Computed values

## ScBiO2I2 in P4mm
r2SCAN+D3(BJ) results
lowest zone-centre optic mode frequency (negative when imaginary): 24.87 cm⁻¹

## hexagonal PdSn in P6_3/mmc
DFT-LDA results
mean atomic volume: 19.3 Å^3/atom
measured: PdSn (Pnma): volume 18.74 Å³/atom (diffraction)

## hexagonal CaZnOS in P6_3mc, under uniaxial strain of +0.75% in the [11-20] direction
MACE-MPA-0 (machine-learned potential) results
mean atomic volume: 17.7 Å^3/atom

## Ni3Sn4 in C2/m, at 20 GPa
DFT-LDA results
D(E) averaged from about 0.2 eV below to about 0.2 eV above E_F: 0.335 states/eV per atom

## Ti4Fe in I4/m, +1.6% biaxial strain in the (001) plane
DFT (PBEsol) results
D(E) averaged from about 0.2 eV below to about 0.2 eV above E_F: 1.291 states/eV per atom
strain energy per atom: 5.623 meV/atom
mean in-plane stress (negative in compression): 3.816 GPa

## monoclinic Hg2Zn4TeSSe4 in C2
PET-OMat-S+D3(BJ) (machine-learned potential) results
mean atomic volume: 25.1 Å^3/atom

## LuNi2B2C in I4/mmm, +0.5% uniaxial strain along [001]
DFT (PBEsol) results
product of resistivity and electron mean free path along the c direction: 9.620 10⁻¹⁶ Ω m²
strain energy per atom: 0.201 meV/atom
axial stress under uniaxial loading (tensile positive): 1.295 GPa

## Cd3AsClI2 in Pm
HSE12s results
lowest zone-centre optic mode frequency (negative when imaginary): 24.99 cm⁻¹

## rhombohedral ordered Sn0.25Ge0.75S0.25Se0.75 in R3m
PET-OMat-S (machine-learned potential) results
ΔE_f: -0.26 eV per atom

## orthorhombic Nb2TiC3 in Immm
DFT-LDA results
remark: doubtful: it includes the strain energy of another functional's geometry
ΔE_f: -0.76 eV per atom

## monoclinic ordered Mo0.25W0.75O3 in Pm
rev-vdW-DF2 results
calculated band gap: 1.33 eV

## triclinic NbAlW10 in P-1
DFT (r2SCAN) results
calculated band gap: 0.00 eV

## HfZrSi2O8 in I-4, -1.2% biaxial strain in the (001) plane
DFT (r2SCAN) results
lowest zone-centre optic mode frequency (negative when imaginary): 173.7 cm⁻¹
lattice thermal conductivity at 300 K, averaged over x, y and z: 15.11 W m-1 K-1
κ_lat ⊥ c at 300 K: 17.55 W m-1 K-1
phonon thermal conductivity along the c-axis at 300 K: 10.22 W m-1 K-1
direction-averaged lattice contribution to the thermal conductivity at 300 K with every element isotopically pure: 15.29 W m-1 K-1

## monoclinic La2LuScO6 in P2_1/c
DFT (PBEsol) results
mean atomic volume: 13.7 Å^3/atom

## orthorhombic RuRhPtAl3 in Amm2, (001) in-plane biaxial strain of -3%
DFT (PBEsol) results
D(E) averaged from about 0.2 eV below to about 0.2 eV above E_F: 0.203 states/eV per atom
strain energy per atom: 31.83 meV/atom
mean in-plane stress (negative in compression): -13.45 GPa

## Be2SSe in I-42d, at 12 GPa
hybrid DFT (HSE06) results
calculated E_g (direct): 3.448 eV

## tetragonal ZrCo2Al in I4/mmm
DFT-LDA results
calculated band gap: 0.00 eV

## orthorhombic Mg2ZnO3 in Immm
DFT (r2SCAN) results
lattice parameter a: 2.989 Å
lattice constant b: 4.221 Å
lattice parameter c: 8.958 Å
mass density: 4.760 g/cm3
⟨d_NN⟩: 2.096 Å
shortest Zn–neighbor distance in the first coordination shell: 2.110 Å

## NaLiSn2Br6 in R3
r2SCAN+D3(BJ)-ATM results
conduction-band effective mass: 0.91 m0

## CaAu2Sn2 in P21/m
DFT (r2SCAN) results
remark: without LO-TO splitting
maximum zone-center phonon frequency (no LO-TO splitting): 170 cm⁻¹

## In3GaP3Sb in R3m, -1.5% uniaxial strain along [1-100]
DFT (PBEsol) results
strain energy per atom: 1.563 meV/atom
axial stress under uniaxial loading (tensile positive): -1.283 GPa

## rhombohedral TlPF6 in R-3m
DFT (PBEsol) results
remark: without LO-TO splitting
maximum zone-center phonon frequency (no LO-TO splitting): 781 cm⁻¹

## tetragonal Zr2MoIn in P4/mmm
hybrid DFT (HSE06) results
lowest zone-centre optic mode frequency (negative when imaginary): 115.1 cm⁻¹

## orthorhombic Au3SF2 in Immm, ε = +2.4% along [100], all other strain components zero
HSE06+D3(BJ) results
remark: without LO-TO splitting
maximum zone-center phonon frequency (no LO-TO splitting): 367 cm⁻¹